First-principles data

PtNi3Si4 [Pmc2_1], under uniaxial strain of +2% in the [100] direction
functional: DFT-PBE
volume: 13 Å³/atom

MgZn3O4 [P3m1], -3.6% biaxial strain in the (0001) plane
functional: SevenNet-0 (machine-learned potential)
volume: 12 Å³/atom

Ta2NbP3 [P-62c]
functional: DFT-r2SCAN
volume: 18 Å³/atom

B2 LuAu [Pm-3m]
functional: LAK
volume: 22 Å³/atom
expt.: volume = 21.35 Å³/atom (diffraction)

Cu2CdTiTe4 [I-42m]
functional: DFT-PBE
volume: 30 Å³/atom

spinel CdAl2O4
functional: DFT-r2SCAN
volume: 11 Å³/atom

SrZrO2Te [P4/mmm]
functional: DFT-PBE
volume: 22 Å³/atom

Hf2ZrS6 [R-3]
functional: PET-OMat-S+D3(BJ) (machine-learned potential)
volume: 22 Å³/atom